First-principles data

TlScF$_6$ [R$\bar{3}$, no. 148] (+1.2% axial strain in the [0001] direction) was studied in DFT-r2SCAN (remark: without LO-TO splitting), where its highest Γ-point phonon frequency equals 578 cm⁻¹. Within PET-OMat-S (machine-learned potential), Mn$_2$CoZn [P4mm, no. 99] is found to have a mean atomic volume of 12.3 Å^3/atom. Within optB88-vdW, LiZrSe$_2$ [P$\bar{3}$m1, no. 164] is found to have a mean atomic volume of 20.2 Å^3/atom. Within LDA (VWN), Cd$_3$HgSb$_4$As$_4$ [R3m, no. 160] is found to have a computed E$_g$ of 0.00 eV. FrRb$_2$TaO$_4$ [I$\bar{4}$2m, no. 121] (biaxially strained by -2% in the (001) plane) was studied in DFT-HSE06, where its computed direct band gap equals 4.851 eV. Within DFT-r2SCAN, LaAgCu$_4$ [F$\bar{4}$3m, no. 216] is found to have a ΔH$_f$ of -0.15 eV/atom. InPdCu$_2$Sn$_8$ [I4/mmm, no. 139] was studied in HSE12s, where its average DOS within approximately ±0.4 eV of the Fermi level equals 0.409 states/eV per atom. Within PET-OMat-S (machine-learned potential), HfZr4VN6 [P3m1] (remark: not the ground state) is found to have a B$_0$ of 238 GPa. CuGePTe [R3m, no. 160] was studied in DFT-r2SCAN, where its average DOS within approximately ±0.2 eV of the Fermi level equals 0.289 states/eV per atom and its mean Fermi speed equals 4.400 10⁵ m/s. Within DFT-r2SCAN, AgIn$_5$ [P$\bar{6}$2m, no. 189] is found to have an average DOS within approximately ±0.2 eV of the Fermi level of 0.420 states/eV per atom, an intraband plasma frequency ω$_p$ (isotropic average) of 8.306 eV, a bare in-plane plasma frequency ω$_p$,ab of 8.380 eV, a Drude ħω_p (c-axis component) of 8.157 eV, a ⟨ρλ⟩ (orientational average) of 9.173 10⁻¹⁶ Ω m² and a (ρλ)_ab of 9.131 10⁻¹⁶ Ω m². GaOCl [P21/m] was studied in DD-PBE0, where its computed E$_g$ equals 5.28 eV. Li5Pd [P-62m] was studied in DFT-PBEsol, where its lowest optical phonon frequency at Γ (imaginary shown as negative) equals 120.4 cm⁻¹. Sn7PbO12 [P1] was studied in r2SCAN+rVV10, where its mean atomic volume equals 14.2 Å^3/atom. WPt$_5$Al$_4$ [P4/mmm, no. 123] was studied in DFT-PBEsol (remark: without LO-TO splitting), where its highest Γ-point phonon frequency equals 352 cm⁻¹. Ga$_3$Al$_3$P$_2$Sb$_4$ [P3m1, no. 156] was studied in DFT-r2SCAN, where its mean atomic volume equals 26.1 Å^3/atom. YRhNiB$_2$C [I$\bar{4}$m2, no. 119] was studied in DFT-r2SCAN, where its ab-plane electron-phonon resistivity at 300 K equals 13.74 μΩ-cm, its 300 K lattice-scattering resistivity along c equals 13.62 μΩ-cm, its λ$_e$-ph equals 0.200 and its electronic mean free path ℓ at 300 K equals 17.18 nm. MgZrIrNi [F$\bar{4}$3m, no. 216] was studied in DFT-r2SCAN, where its mean atomic volume equals 15.8 Å^3/atom. Ca$_2$CoO$_3$ [Immm, no. 71] was studied in DFT-PBEsol, where its ΔH$_f$ equals -2.33 eV/atom. AcBr$_2$I [Cmcm, no. 63] was studied in DFT-PBEsol, where its cell length a equals 4.716 Å, its cell length b equals 12.00 Å, its c lattice constant equals 9.309 Å, its mass density equals 6.479 g/cc and its nearest-neighbor distance averaged over all atoms equals 3.203 Å. Within DFT (LDA), HfMnCuRh [F$\bar{4}$3m, no. 216] is found to have an average DOS within approximately ±0.2 eV of the Fermi level of 0.846 states/eV per atom, a mean Fermi speed of 3.562 10⁵ m/s, a DOS spin polarization near E$_F$ of -13.52 % and a highest spin magnetic moment among all atomic sites of 3.299 Bohr magnetons. Within HSEsol+SOC, GeSe [R$\bar{3}$m, no. 166] (using the GeTe cell parameters) is found to have a computed direct band gap of 0.748 eV. Measurements on unstrained GeSe (Pnma) find a smallest direct gap of 1.15 eV (single crystal, room-temperature absorption). Mg$_3$Pt$_2$Au [P4/mmm, no. 123] ((110) in-plane biaxial strain of +1.5%, no out-of-plane cell relaxation) was studied in DFT (LDA), where its average DOS within approximately ±0.2 eV of the Fermi level equals 0.260 states/eV per atom. Sr$_2$CuO$_4$ [I4/mmm, no. 139] (at 4 gigapascals) was studied in DFT-PBEsol, where its average DOS within approximately ±0.2 eV of the Fermi level equals 0.523 states/eV per atom. Pb$_2$Sn$_2$Se$_2$TeS [Cm, no. 8] was studied in MACE-MPA-0 (machine-learned potential), where its B$_0$ equals 29 GPa. Within DFT-r2SCAN, ordered Si$_{1.75}$Ge$_{1.25}$P$_4$ [P1, no. 1] is found to have a ΔH$_f$ of 0.04 eV/atom. Within DFT-HSE06, Li$_6$S$_2$Se [I4/mmm, no. 139] (biaxially strained by +1.5% in the (001) plane) is found to have a computed E$_g$ of 4.10 eV. In$_3$GaTeS$_3$ [Pm, no. 6] was studied in DFT-r2SCAN, where its low-frequency dielectric constant equals 16.1. Cd$_5$NiO$_6$ [C2/m, no. 12] was studied in DFT-HSE06, where its magnetic moment per atom equals 0.17 Bohr magnetons per atom. Co$_3$NiSi$_8$ [Pm$\bar{3}$m, no. 221] (biaxially strained by +1.5% in the (110) plane) was studied in HISS, where its computed E$_g$ equals 0.00 eV. Hf2TiN [Cmmm] was studied in DFT-PBEsol, where its lowest optical phonon frequency at Γ (imaginary shown as negative) equals 117.6 cm⁻¹. Within DFT-HSE06, ZnSiN$_2$ [I$\bar{4}$2d, no. 122] (biaxially strained by +2% in the (110) plane) is found to have a computed E$_g$ of 4.48 eV. YZr$_2$N$_3$ [I4/mmm, no. 139] was studied in DFT-r2SCAN, where its mean atomic volume equals 12.8 Å^3/atom.